rhombohedral In₄Sc₄Te₇Se [R3m]
functional: MACE-MPA-0 (machine-learned potential)
volume: 31 Å³ per atom

cubic RhAsS [P2₁3]
functional: GGA-PBEsol
volume: 16 Å³ per atom

TaTiMoAl8Ni [P3m1]
functional: EAM (force field)
remark: doubtful: it relaxed to a cell whose proportions differ from the given one's by over 8%
volume: 16 Å³ per atom

CoFe [Pm-3m]
functional: GGA-PBEsol
volume: 11 Å³ per atom
experiment: volume 11.66 Å³/atom (diffraction)

monoclinic AlGa₂AsTe₃ [Cm]
functional: HSE
volume: 29 Å³ per atom

rhombohedral SnSc₈Ge₃Se₄ [R3̄m]
functional: PET-OMAD-S (machine-learned potential)
volume: 21 Å³ per atom

hexagonal In₅Sr [P6/mmm]
functional: GGA-PBEsol
volume: 27 Å³ per atom

trigonal HfSrB₂C₂ [P3̄m1]
functional: PET-MAD-S 1.6 (machine-learned potential)
volume: 10 Å³ per atom

rhombohedral Cu₂PtSc₄Mg [R3̄m]
functional: GGA-PBEsol
volume: 18 Å³ per atom

hexagonal Fe₃HoB₂ [P6/mmm]
functional: r²SCAN
remark: doubtful
volume: 11 Å³ per atom

tetragonal Ga₄Ir₄Fe₄Ti₂ZrHf [I4̄2m]
functional: HSE
volume: 14 Å³ per atom

tetragonal MgCs₂I₄ [I4/mmm]
functional: r²SCAN
volume: 47 Å³ per atom

tetragonal CuRu₄Zr₅ [P4/mmm]
functional: MACE-MPA-0 (machine-learned potential)
volume: 18 Å³ per atom

monoclinic GaInAl₂TeSe₃ [Pm]
functional: PET-MAD-S 1.6+D3(BJ) (machine-learned potential)
volume: 27 Å³ per atom

oP10-chromium tetraboride
functional: MACE-MPA-0 (machine-learned potential)
volume: 7 Å³ per atom
experiment: CrB4 (Immm): volume 7.45 Å³/atom (diffraction)

orthorhombic Pd₃W [Pmmn]
functional: SevenNet-0 (machine-learned potential)
volume: 15 Å³ per atom